First-principles data

r2SCAN meta-GGA run on NpSiTe (space group No. 11) finished: density = 8.45 g/cm³, energy above competing phases = 207 meV/atom, cohesive energy = 4.54 eV/atom, states at Fermi level = 0.40 per eV per atom
r2SCAN meta-GGA run on Cu7Zn4S8 (space group Cm) finished: energy of formation = -0.5 eV/atom
r2SCAN meta-GGA run on Al2CoNd (space group No. 63) finished: density = 5.69 g/cm³, energy above competing phases = 65 meV/atom, states at Fermi level = 0.89 per eV per atom
r2SCAN meta-GGA run on orthorhombic NiGe (space group Pnma) finished: volume = 13 Å³/atom; vs experimental value: volume 13.40 Å³/atom (diffraction)